First-principles data

According to MACE-MPA-0 (machine-learned potential), orthorhombic InLiSi2O6 [Pmm2] has a GH of 59.39 GPa, an E_Hill of 155.2 GPa, a ν_VRH of 0.307, a polycrystalline P-wave velocity of 7.063 km/s, a transverse wave speed cT in a polycrystalline solid of 3.728 km/s and a Debye temperature ΘD from the average sound velocity of 564.1 K.
According to PET-OMat-S (machine-learned potential), Hg5S3Se2 [I-4m2] has a GH of 15.94 GPa, an E_Hill of 42.78 GPa, an elastic stiffness coefficient c11 of 72.37 GPa, an elastic stiffness coefficient c12 of 23.25 GPa, an elastic stiffness coefficient c13 of 39.74 GPa and an elastic stiffness coefficient c33 of 56.65 GPa.
According to GGA-PBEsol, PbCsI2Br perovskite [P4/mmm] has a GH of 7.89 GPa, an E_Hill of 20.75 GPa and a relative total energy (Pmmm phase taken as zero) of -10.77 meV/atom.
At the MEAM (force field) level, Mg [Im-3m] shows a GH of 18.68 GPa, an E_Hill of 48.06 GPa, an elastic stiffness coefficient c11 of 46.78 GPa, an elastic stiffness coefficient c12 of 32.86 GPa, an elastic stiffness coefficient c44 of 35.25 GPa and a ν_VRH of 0.286. In experiments on Mg (P63/mmc), the shear modulus is 17.3 GPa (single crystal, Hill average of measured single-crystal constants). In experiments on Mg (hcp, P63/mmc), the Young's modulus is 44 GPa (293 K) and the Poisson's ratio is 0.29 (polycrystal).
According to PET-OMAD-S (machine-learned potential), tetragonal Ga4PBi2Sb [I-42m] has a GH of 24.62 GPa, an E_Hill of 63.35 GPa, an elastic stiffness coefficient c11 of 71.78 GPa, an elastic stiffness coefficient c12 of 38.70 GPa, an elastic stiffness coefficient c13 of 38.46 GPa and an elastic stiffness coefficient c33 of 70.79 GPa.
According to SevenNet-0 (machine-learned potential), BaZrO2 [R3m] has a GH of 21.69 GPa, an E_Hill of 60.00 GPa, an elastic stiffness coefficient c11 of 134.6 GPa, an elastic stiffness coefficient c12 of 101.7 GPa, an elastic stiffness coefficient c13 of 50.42 GPa and an elastic stiffness coefficient c33 of 114.4 GPa.
According to MACE-MPA-0 (machine-learned potential), MgHgSe2 [P3m1] has a GH of 15.00 GPa, an E_Hill of 40.25 GPa, an elastic stiffness coefficient c11 of 63.43 GPa, an elastic stiffness coefficient c12 of 36.13 GPa, an elastic stiffness coefficient c13 of 27.87 GPa and an elastic stiffness coefficient c33 of 71.02 GPa.
At the PET-OMat-S (machine-learned potential) level, monoclinic Co3TaCu2 [Cm] shows a GH of 62.90 GPa, an E_Hill of 167.9 GPa, a ν_VRH of 0.335, a polycrystalline P-wave velocity of 4.821 km/s, a transverse wave speed cT in a polycrystalline solid of 2.401 km/s and a Debye temperature ΘD from the average sound velocity of 347.5 K.